tetragonal SrSnO3 [I4/mcm]
functional: PBEsol+U
volume: 13 Å^3/atom
observed: SrSnO3 (Pnma): volume 13.07 Å³/atom (diffraction)

La2AuZnSi2 [P-6m2]
functional: DFT (r2SCAN)
D(E) averaged from about 0.2 eV below to about 0.2 eV above EF: 0.749 states/eV per atom
Voigt–Reuss–Hill shear modulus: 47.17 GPa
VRH-averaged elastic modulus E: 119.8 GPa
elastic stiffness coefficient c11: 163.9 GPa
elastic stiffness coefficient c12: 57.01 GPa
elastic stiffness coefficient c13: 59.22 GPa

Sn3GeRuP4 [P1]
functional: DFT-PBEsol
volume: 21 Å^3/atom

TlCu2InCl6 [R-3], at 4 GPa
functional: PET-OMat-S (machine-learned potential)
volume: 24 Å^3/atom

Hf2ZnN [R-3m]
functional: r2SCAN+D3(BJ)-ATM
E_f: -1.1 eV/atom

Heusler HfCo2Ga
functional: BEEF-vdW
D(E) averaged from about 0.2 eV below to about 0.2 eV above EF: 0.373 states/eV per atom
average vF: 3.869 10⁵ m/s
near-EF spin polarization: 85.41 %
largest on-site spin moment: 0.616 Bohr magnetons

MgCd2S3 [Immm], +3% shear strain between [010] and [001]
functional: DD-r2SCANH
computed direct band gap: 1.966 eV

ordered Ga0.8Al0.2N [R3m]
functional: DFT (r2SCAN)
volume: 11 Å^3/atom

ordered CaSn0.5Ge0.5Se2 [P2/m]
functional: hybrid DFT (HSE06)
E_f: -1.2 eV/atom

SrTaP2O8 [C2/m], on the lattice of SrVP2O8
functional: DFT (r2SCAN)
remark: without LO-TO splitting
highest phonon wavenumber at q = 0 (without LO–TO splitting): 1221 cm^-1

RbCuTe [P-6m2]
functional: DFT-PBEsol
E_f: -0.5 eV/atom

Sn2Pb2CGe3 [Pmm2]
functional: DFT-PBEsol
D(E) averaged from about 0.2 eV below to about 0.2 eV above EF: 0.200 states/eV per atom

Sb3AlP3As [Amm2]
functional: PET-MAD-S 1.6 (machine-learned potential)
remark: doubtful: it relaxed to a cell whose proportions differ from the given one's by over 8%
bulk elastic modulus: 42 GPa

Pd7Ga [Fm-3m]
functional: hybrid DFT (HSE06)
E_f: -0.3 eV/atom

La3Sn [Pm-3m]
functional: PET-OMAD-S (machine-learned potential)
volume: 30 Å^3/atom
observed: volume 33.65 Å³/atom (diffraction)

Ru2Ga3 [I4/mmm], +0.75% uniaxial strain along [100]
functional: HISS
computed band gap Eg: 0.0 eV

CaBi2ZrO6 [R-3]
functional: DFT (r2SCAN)
remark: doubtful
harmonic mean of the directional hole effective masses: 1.425 m₀

Sr2ZnSbAs [Cmc2_1]
functional: PET-OMat-S+D3(BJ) (machine-learned potential)
Voigt–Reuss–Hill shear modulus: 26.21 GPa
VRH-averaged elastic modulus E: 63.54 GPa
νH: 0.212
speed of sound (longitudinal, polycrystalline): 3.792 km s⁻¹
aggregate shear-wave velocity VS: 2.292 km s⁻¹
elastic-constant Debye temperature TD: 245.2 K

Tl2ZrCl4Br2 [C2/m]
functional: DFT (r2SCAN)
CBM effective mass: 1.84 m₀

MgAg2SnSe4 [I-42m]
functional: HSEsol
computed direct band gap: 0.987 eV
harmonic mean of the directional hole effective masses: 0.290 m₀
Voigt–Reuss–Hill shear modulus: 14.33 GPa
VRH-averaged elastic modulus E: 39.41 GPa
elastic stiffness coefficient c11: 62.39 GPa
elastic stiffness coefficient c12: 47.97 GPa

ordered Ga0.25Sc0.25In0.5N [Cm], -1% biaxial strain in the (100) plane
functional: DD-r2SCANH
computed direct band gap: 2.978 eV

SrTiBr6 [R-3m]
functional: DFT-PBEsol
volume: 41 Å^3/atom

IrCu4Al5 [P4/m]
functional: DFT-PBEsol
elastic stiffness coefficient c33: 208.4 GPa
elastic stiffness coefficient c44: 104.8 GPa
νH: 0.322
speed of sound (longitudinal, polycrystalline): 5.617 km s⁻¹
aggregate shear-wave velocity VS: 2.879 km s⁻¹
elastic-constant Debye temperature TD: 408.7 K

LiZnBiF6 [P3]
functional: hybrid DFT (HSE06)
remark: doubtful: it includes the strain energy of another functional's geometry
E_f: -2.5 eV/atom

ZrCoSi [P4/nmm]
functional: OFR2
volume: 15 Å^3/atom

ordered Hg0.125Zn0.875Se [P3m1]
functional: DFT (r2SCAN)
CBM effective mass: 0.11 m₀

Mg3Zn4O7 [R3m]
functional: r2SCANh+SOC
computed direct band gap: 2.638 eV

Ag4CuAu3Bi4 [I-42m]
functional: PBEsol+D3
remark: doubtful: it includes the strain energy of another functional's geometry
E_f: 0.1 eV/atom

BaAl2PtSi [I4mm]
functional: PET-OMAD-S (machine-learned potential)
Voigt–Reuss–Hill shear modulus: 39.61 GPa
VRH-averaged elastic modulus E: 101.6 GPa
elastic stiffness coefficient c11: 117.5 GPa
elastic stiffness coefficient c12: 52.33 GPa
elastic stiffness coefficient c13: 58.56 GPa
elastic stiffness coefficient c33: 129.0 GPa

RbLi2SbBr6 [R-3], +1.6% biaxial strain in the (0001) plane, other dimensions held
functional: hybrid DFT (HSE06)
nearest-neighbor distance averaged over all atoms: 2.830 Å
shortest Li–X distance (X in the first shell): 2.744 Å
longest Li bond length in the first coordination shell: 2.869 Å

ordered Ti0.25Zr0.75S0.25Se1.75 [P3m1]
functional: HSE06+D3(BJ)
computed direct band gap: 0.727 eV

CuGeAsSe [R3m]
functional: SevenNet-l3i5 (machine-learned potential)
Voigt–Reuss–Hill shear modulus: 18.15 GPa
VRH-averaged elastic modulus E: 49.03 GPa
elastic stiffness coefficient c11: 79.35 GPa
elastic stiffness coefficient c12: 45.21 GPa
elastic stiffness coefficient c13: 37.99 GPa
elastic stiffness coefficient c33: 92.46 GPa